Calculated properties

Q: What does r²SCAN+U give for ScCrAsO₆ [Cc, No. 9]?
A: The largest atom-resolved magnetic moment is 1.70 Bohr magnetons, the μ_0M_s is 0.25 T and the energy gain of the FM state over the most stable alternative spin configuration is 2 meV per magnetic atom.

Task: estimate the r²SCAN result for MgTi₃Co₄ [R3̄m, No. 166].
Answer: largest atom-resolved magnetic moment 1.20 Bohr magnetons, μ_0M_s 0.22 T, abs(P(E_F)) 88 % and energy gain of the FM state over the most stable alternative spin configuration 39 meV per magnetic atom

When Tm (P63/mmc) is measured, the ordered moment is 7 μB (hexagonal, for Tm, neutron diffraction) and the saturation magnetisation is 2.766 T (extrapolated to 0 K).
Task: estimate the r²SCAN+rVV10 result for hcp Tm [P6₃/mmc, No. 194] (remark: 4f moments left out).
Answer: largest atom-resolved magnetic moment 0.33 Bohr magnetons, μ_0M_s 0.22 T, abs(P(E_F)) 3 % and energy gain of the FM state over the most stable alternative spin configuration 8 meV per magnetic atom

Experiment gives CaMn2Ge2 (I4/mmm) an ordered moment of 2.7 μB (for Mn, 2 K, neutron diffraction).
Task: estimate the GGA-PBEsol result for CaMn2Ge2 [I4/mmm].
Answer: largest atom-resolved magnetic moment 2.10 Bohr magnetons, μ_0M_s 0.00 T, abs(P(E_F)) 0.00 % and energy gain of the FM state over the most stable alternative spin configuration -19 meV per magnetic atom

Q: What does r²SCAN give for Ho₆Tl₂C [Fm3̄m, No. 225] (remark: 4f moments left out; the magnetic order is undecided)?
A: The largest atom-resolved magnetic moment is 0.05 Bohr magnetons, the μ_0M_s is 0.04 T and the abs(P(E_F)) is 9 %.

Experiment gives BeCr2O4 (Pnma) an ordered moment of 1.55 μB (for Cr, 4.2 K, Cr I site).
Task: estimate the r²SCAN+U result for mariinskite (BeCr₂O₄).
Answer: largest atom-resolved magnetic moment 2.46 Bohr magnetons, μ_0M_s 0.00 T and energy gain of the FM state over the most stable alternative spin configuration -13 meV per magnetic atom

Task: estimate the r²SCAN result for CeMo2Si2C [P4/mmm].
Answer: largest atom-resolved magnetic moment 0.70 Bohr magnetons, μ_0M_s 0.00 T, abs(P(E_F)) 0.00 % and energy gain of the FM state over the most stable alternative spin configuration -29 meV per magnetic atom

Q: What does r²SCAN+U give for SrCaCu(PO₄)₂ [P1̄, No. 2]?
A: The largest atom-resolved magnetic moment is 0.73 Bohr magnetons, the μ_0M_s is 0.00 T and the energy gain of the FM state over the most stable alternative spin configuration is -1 meV per magnetic atom.

Task: estimate the r²SCAN+U result for NiTi2O2(PO4)2 [P21/c] (remark: the magnetic order is undecided).
Answer: largest atom-resolved magnetic moment 1.71 Bohr magnetons, μ_0M_s 0.14 T and energy gain of the FM state over the most stable alternative spin configuration 0.0 meV per magnetic atom

Task: estimate the r²SCAN result for Y₄CoGe₈ [Pmm2, No. 25] (remark: the magnetic order is undecided).
Answer: largest atom-resolved magnetic moment 0.42 Bohr magnetons, μ_0M_s 0.00 T, abs(P(E_F)) 0.00 % and energy gain of the FM state over the most stable alternative spin configuration -4 meV per magnetic atom

Measurements on Ni2GeO4 (Fd-3m) find an ordered moment of 2.2 μB (cubic, for Ni, 4.2 K).
Q: What does r²SCAN+U give for spinel Ni₂GeO₄?
A: The largest atom-resolved magnetic moment is 1.70 Bohr magnetons, the μ_0M_s is 0.00 T and the energy gain of the FM state over the most stable alternative spin configuration is -3 meV per magnetic atom.

Q: What does r²SCAN give for Fe₅Ni₂ [I4/mmm, No. 139] (remark: the magnetic order is undecided)?
A: The largest atom-resolved magnetic moment is 2.97 Bohr magnetons, the μ_0M_s is 2.20 T, the abs(P(E_F)) is 67 % and the energy gain of the FM state over the most stable alternative spin configuration is 3 meV per magnetic atom.

Q: What does r²SCAN+U give for CuNiGeO₄ [Imma, No. 74]?
A: The largest atom-resolved magnetic moment is 1.64 Bohr magnetons, the μ_0M_s is 0.00 T and the energy gain of the FM state over the most stable alternative spin configuration is -34 meV per magnetic atom.

Q: What does r²SCAN give for Ba6IrPd2 [Pnnm] (remark: the magnetic order is undecided)?
A: The largest atom-resolved magnetic moment is 0.01 Bohr magnetons, the μ_0M_s is 0.01 T and the abs(P(E_F)) is 25 %.

As measured, Mn0.50Zn0.50 (alloy, β1, CsCl type, Pm-3m) has an ordered moment of 3.4 μB (for Mn, canted, total Mn moment, neutron diffraction).
Q: What does r²SCAN give for B2 MnZn?
A: The largest atom-resolved magnetic moment is 3.83 Bohr magnetons, the μ_0M_s is 0.00 T, the abs(P(E_F)) is 0.00 % and the energy gain of the FM state over the most stable alternative spin configuration is -25 meV per magnetic atom.

Task: estimate the r²SCAN result for Ho₃Fe₄Ge₄ [Immm, No. 71] (remark: 4f moments left out).
Answer: largest atom-resolved magnetic moment 2.65 Bohr magnetons, μ_0M_s 0.00 T, abs(P(E_F)) 0.00 % and energy gain of the FM state over the most stable alternative spin configuration -81 meV per magnetic atom

Q: What does r²SCAN give for AgCoF₆ [P1̄, No. 2]?
A: The largest atom-resolved magnetic moment is 0.82 Bohr magnetons and the μ_0M_s is 0.24 T.

Q: What does r²SCAN give for Na4Tl [I4/m] (remark: the magnetic order is undecided)?
A: The largest atom-resolved magnetic moment is 0.14 Bohr magnetons, the μ_0M_s is 0.02 T, the abs(P(E_F)) is 19 % and the energy gain of the FM state over the most stable alternative spin configuration is 3 meV per magnetic atom.

Task: estimate the r²SCAN+rVV10 result for Er₇Au₂Te₂ [C2/m, No. 12] (remark: 4f moments left out; the magnetic order is undecided).
Answer: largest atom-resolved magnetic moment 0.16 Bohr magnetons, μ_0M_s 0.04 T and abs(P(E_F)) 9 %

Q: What does r²SCAN give for Tc7Ni9 [I4/mmm]?
A: The largest atom-resolved magnetic moment is 0.74 Bohr magnetons, the μ_0M_s is 0.32 T, the abs(P(E_F)) is 21 % and the energy gain of the FM state over the most stable alternative spin configuration is 23 meV per magnetic atom.

Q: What does r²SCAN give for BaSrHfNbO₆ [F4̄3m, No. 216] (remark: the magnetic order is undecided)?
A: The largest atom-resolved magnetic moment is 0.17 Bohr magnetons, the μ_0M_s is 0.00 T, the abs(P(E_F)) is 0.00 % and the energy gain of the FM state over the most stable alternative spin configuration is -3 meV per magnetic atom.

Q: What does r²SCAN+rVV10 give for MnTi₂S₆ [C2/m, No. 12]?
A: The largest atom-resolved magnetic moment is 2.93 Bohr magnetons, the μ_0M_s is 0.00 T and the energy gain of the FM state over the most stable alternative spin configuration is -1 meV per magnetic atom.

Task: estimate the r²SCAN result for Ta7Cr6 [R-3m].
Answer: largest atom-resolved magnetic moment 1.14 Bohr magnetons, μ_0M_s 0.01 T, abs(P(E_F)) 0.00 % and energy gain of the FM state over the most stable alternative spin configuration -6 meV per magnetic atom

Q: What does r²SCAN+U give for Mn₃Ga₂O₈ [C2/m, No. 12]?
A: The largest atom-resolved magnetic moment is 3.32 Bohr magnetons, the μ_0M_s is 0.00 T and the energy gain of the FM state over the most stable alternative spin configuration is -19 meV per magnetic atom.